Compound & Space group & System & Method & Remark & Result & measured \\
\hline
antiperovskite Sc$_{3}$InN & - & - & PET-MAD-S 1.6 (machine-learned potential) & - & lowest optical phonon frequency at Γ (imaginary shown as negative) 150.1 cm-1 & - \\
VSe (vanadium monoselenide) & No. 63 & - & GGA-PBEsol & - & maximum local spin moment 2.001 μB & - \\
Nb$_{2}$WCrN$_{4}$ & No. 38 & +2% biaxial strain in the (001) plane & GGA-PBEsol & - & longest N–X distance (X = first-shell neighbor) 2.229 angstrom; lattice strain Δd/d$_{0}$ of the (001) planes -1.098 % & - \\
YRe$_{2}$SiC & No. 63 & +1% biaxial strain in the (001) plane & GGA-PBE & - & longest Si–X distance (X = first-shell neighbor) 2.502 angstrom; lattice strain Δd/d$_{0}$ of the (001) planes -1.005 % & - \\
Sr$_{2}$TiSnO$_{6}$ & No. 123 & at 4 GPa & PBE+U & - & mean atomic volume 13 Å^3/atom & - \\
CaCu5-type LaNi5 & P6/mmm & - & GGA-PBE & - & net spin moment 0.2 μ_B/atom & - \\
InGaO3 & R-3 & -0.5% biaxial strain in the (0001) plane & GGA-PBEsol & - & directional harmonic mean hole mass ⟨1/m$_{h}$*⟩⁻¹ 1.709 mₑ; strain energy 0.753 meV/atom; direction-averaged in-plane stress σ$_{ip}$ (positive for tension) -1.905 GPa & - \\
beta-silicon nitride & - & +0.75% biaxial strain in the (11-20) plane & GGA-PBEsol & without LO-TO splitting & highest Γ-point phonon frequency 1028 cm-1 & unstrained Si3N4 (beta, P63/m): highest zone-centre phonon = 1045 cm⁻¹ (ceramic, 300 K, micro-Raman) \\
V$_{2}$CN & No. 164 & -1% uniaxial strain along [0001] & GGA-PBEsol & - & cell parameter a 2.783 angstrom; c-axis lattice parameter 10.38 angstrom; mass density 6.099 g/cc; ⟨d$_{NN}$⟩ 2.062 angstrom; shortest V–neighbor distance in the first coordination shell 2.054 angstrom; longest V–X distance (X = first-shell neighbor) 2.072 angstrom & - \\
Cu2ZnGeTe4 & I-42m & +1.5% uniaxial strain along [001] & GGA-PBEsol & - & strain energy 0.784 meV/atom; σ$_{uniaxial}$ (tensile > 0) 0.624 GPa & - \\
Ti$_{3}$V$_{2}$N$_{5}$ & No. 166 & at 5 GPa & GGA-PBEsol & - & mean atomic volume 9 Å^3/atom & - \\
Ga$_{4}$AlPAs$_{4}$ & No. 160 & -2% biaxial strain in the (0001) plane & GFN1-xTB (tight binding) & - & strain energy 7.803 meV/atom; direction-averaged in-plane stress σ$_{ip}$ (positive for tension) -2.798 GPa & - \\